First-principles data

Task: estimate the LAK result for CePt (Cmcm).
Answer: spin moment of Ce 1.14 μB

Q: What does r2SCAN+D3 give for Tl2CeP2S7 (P21/c) (remark: D3 may have made this false)?
A: The spin moment of Ce is 0.99 μB.

Q: What does BLYP give for CeNi2Al3 (P6/mmm)?
A: The spin moment of Ce is 0.42 μB.

Q: What does GGA-PBE give for rock-salt CeS?
A: The spin moment of Ce is 0.00 μB.
Measurements on CeS (Fm-3m) find an ordered moment of 0.57 μB (for Ce).

Q: What does AM05 give for Ce3Pd3Bi4 (I-43d)?
A: The spin moment of Ce is 0.00 μB.

Q: What does HSE give for CeRu2Si2 (I4/mmm)?
A: The spin moment of Ce is 0.97 μB.

Task: estimate the revPBE+D3 result for filled skutterudite CeRu4P12.
Answer: spin moment of Ce 0.00 μB

Q: What does PBE+D3 give for rock-salt CeN?
A: The spin moment of Ce is 0.16 μB.